Simulation summary

BaCaGe in Pnma, no. 62 by DFT-HSE06 -> computed direct band gap 0.67 eV
Rb2K5O2Br3 in I4/mmm, no. 139 by DFT-HSE06 -> computed direct band gap 2.13 eV
ZnGaAlTe4 in I-4, no. 82 by DFT-HSE06 -> computed direct band gap 2.04 eV
wurtzite manganese(II) oxide by DFT-r2SCAN -> computed direct band gap 0.66 eV
Na6MgCl8 in Fm-3m, no. 225 by DFT-HSE06 -> computed direct band gap 6.66 eV
mullite-type Bi2Fe2Al2O9 by r²SCAN+U -> computed direct band gap 3.28 eV
ordered Rb0.75Li0.25Pb in Cmcm, no. 63 by DFT-HSE06 -> computed direct band gap 0.84 eV, computed band-gap energy (incl. SOC) 0.64 eV
BiNiO4 in I41md, no. 109 by DFT-HSE06 -> computed direct band gap 1.54 eV, ρ_calc 7.89 g/cm³, signed distance to the hull of all other phases (positive above) 185 meV/atom
anti-Ruddlesden–Popper Ca4As2O by DFT-HSE06 -> computed direct band gap 2.19 eV, computed band-gap energy (incl. SOC) 1.85 eV
sodium tetrathiostannate (Na4SnS4) in P-421c, no. 114 by DFT-HSE06 -> computed direct band gap 3.20 eV
CdInPS in R3m, no. 160 by DFT-HSE06 -> computed direct band gap 1.53 eV
chalcopyrite zinc germanium phosphide by DFT-HSE06 -> computed direct band gap 2.04 eV [experiment: smallest direct gap 2.34 eV (chalcopyrite, 298 K, at Gamma)]
TiAs12O20 in I23 by DFT-HSE06 -> computed direct band gap 4.44 eV
Ca2Si5N8 in Cc, no. 9 by DFT-HSE06 -> computed direct band gap 4.89 eV
FeZrSbO6 in P42nm, no. 102 by r²SCAN+U -> computed direct band gap 2.36 eV
CuScSe2 in C2/m, no. 12 by DFT-HSE06 -> computed direct band gap 1.56 eV, computed band-gap energy (incl. SOC) 1.38 eV
Mn2FeTaO6 in R3, no. 146 by r²SCAN+U -> computed direct band gap 2.07 eV, computed band-gap energy (incl. SOC) 2.02 eV
MgSn2O5 in Cmcm, no. 63 by DFT-HSE06 -> computed direct band gap 3.76 eV
SrCaSi in Pnma, no. 62 by DFT-HSE06 -> computed direct band gap 0.86 eV, computed band-gap energy (incl. SOC) 0.85 eV
Ba3AlF9 in Pnma, no. 62 by DFT-HSE06 -> computed direct band gap 8.95 eV
Na2Al2TeS3 in C2 by DFT-HSE06 -> computed direct band gap 4.11 eV
SrCa2N2 in P-3m1, no. 164 by DFT-HSE06 -> computed direct band gap 2.94 eV
chalcopyrite copper gallium telluride by DFT-HSE06 -> computed direct band gap 1.39 eV, computed band-gap energy (incl. SOC) 1.14 eV [experiment: band gap 1.23 eV (chalcopyrite), band gap 1.24 eV (at about 300 K)]
Li4(OH)3Br in P21/m, no. 11 by DFT-HSE06 -> computed direct band gap 6.19 eV
Ag2CuTaTe4 in P-42m, no. 111 by DFT-HSE06 -> computed direct band gap 2.23 eV, computed band-gap energy (incl. SOC) 1.66 eV
CaMg2(PO4)2 in P-3, no. 147 by DFT-HSE06 -> computed direct band gap 6.82 eV
cubic sodium thiophosphate by DFT-HSE06 -> computed direct band gap 3.33 eV [experiment: Na3PS4 (P-421c): band gap 4.05 eV (powder, UV-vis diffuse reflectance)]
indium oxyhydroxide (InO(OH)) in Pmn21, no. 31 by DFT-HSE06 -> computed direct band gap 3.54 eV [experiment: optical gap 3.7 eV (at an unstated temperature, by diffuse reflectance, on a powder)]
CdAsP in I212121, no. 24 by r²SCANh -> computed direct band gap 1.87 eV, ρ_calc 5.09 g/cm³, signed distance to the hull of all other phases (positive above) 31 meV/atom
sodium orthogermanate (Na4GeO4) in P-1, no. 2 by DFT-HSE06 -> computed direct band gap 4.75 eV, computed band-gap energy (incl. SOC) 4.66 eV
CsPOS2 in Immm, no. 71 by DFT-HSE06 -> computed direct band gap 4.12 eV
trigonal K1.5Na0.5SeO4 by DFT-HSE06 -> computed direct band gap 5.96 eV